Simulation summary

Formula; Symmetry; System; Method; Remark; Formation enthalpy [eV per atom]; experiment
B1 carborundum; -; -; optB86b-vdW; doubtful: it includes the strain energy of another functional's geometry; 0.45; SiC (3C, F-43m): formation enthalpy -62.7 kJ/mol (298 K)
KCrF3; Pm-3m; -; PBEsol; -; -2.46; -
Ta2WCN2; P3m1; -; WC; doubtful: it includes the strain energy of another functional's geometry; -0.90; -
Pt4S2Se3Te3; P3m1; -; PBE+D3(BJ); doubtful: it relaxed to a cell whose proportions differ from the given one's by over 8%; -0.36; -
B2NP; P3m1; -; MACE-MPA-0 (machine-learned potential); -; -0.29; -
ordered WTaS2.5Se1.5; P3m1; -; vdW-DF-cx; doubtful: it includes the strain energy of another functional's geometry; -0.95; -
ordered Hf0.5Ti0.5O2; P4/nbm; started as P4/nbm; PW91; -; -3.35; HfTiO4 (orthorhombic alpha-PbO2 type, disordered, Pbcn): formation enthalpy -2034 kJ/mol (powder, 298 K, oxide-melt solution calorimetry with tabulated oxide enthalpies)
ordered Zr0.5Hf0.5O2; I-4m2; -; PBE; -; -3.51; -